Calculated properties

* SnGeSSe, nanosheet: DFT (PBE) calculated E_gap 0.9 eV
* YPb3 [Pm-3m, No. 221]: DFT (PBEsol) mean atomic volume 28 A^3/atom [lab value: volume = 28.05 Å³/atom (diffraction)]
* Mn2Fe5PtB4 [Pm, No. 6]: PET-OMat-S (machine-learned potential) lowest q = 0 optical phonon frequency ν_opt (minus sign if imaginary) 115.1 1/cm
* zircon-type bismuth vanadate, +2.4% uniaxial strain along [110]: DFT (PBE) lattice constant a 7.421 Å, c 6.468 Å, ρ 6.046 g cm⁻³, mean distance to the closest neighbouring atom 1.847 Å, minimum distance from V to its nearest neighbors 1.730 Å, maximum first-shell bond length around vanadium 1.730 Å [lab value: unstrained BiVO4 (I41/amd): a = 7.307, c = 6.466 Å; unstrained BiVO4 (dreyerite, I41/amd): density = 6.25 g/cm³ (X-ray)]
* MnNi4 [I4/mmm]: MEAM (force field) GH 77.78 GPa, Hill-averaged Young's modulus 203.2 GPa, elastic stiffness c11 304.9 GPa, elastic stiffness c12 78.95 GPa, elastic stiffness c13 142.4 GPa, elastic stiffness c33 238.9 GPa [lab value: MnNi4 (alloy, Fm-3m): Young's modulus = 191 GPa (nanoindentation)]
* MgCd2Zn3Se6 [P31m, No. 157]: HSE06 hybrid DFT calculated E_gap 2.3 eV
* Hf3CrC2N2 [P4mm], +0.5% biaxial strain in the (001) plane: PET-OMat-S (machine-learned potential) mean atomic volume 12 A^3/atom
* Ti2SSe3, nanosheet, on the lattice of Sn2SSe3: DFT (PBE) mh* (harmonic average over directions) 0.207 m_e
* CsErSe4 [P4/nbm, No. 125], +0.8% uniaxial strain along [001]: DFT (PBEsol) (remark: not the ground state) magnetic moment 0.5 μB per atom
* Ru3Co3Ni [R3m, No. 160]: MACE-MPA-0 (machine-learned potential) elastic stiffness c44 112.5 GPa, Poisson's ratio (Voigt–Reuss–Hill average) 0.261, longitudinal sound speed in the polycrystalline material 6.285 km/s, transverse elastic wave velocity in the polycrystal 3.572 km/s, θD from the mean sound velocity 509.3 K
* Ge2Si3C3Sn2 [R3m]: r2SCAN meta-GGA mean density of states in a window of roughly ±0.2 eV centred on EF 0.075 states/eV per atom
* SiGe [R3m, No. 160], -2% biaxial strain in the (11-20) plane: HSE06 hybrid DFT calculated min. direct gap 1.317 eV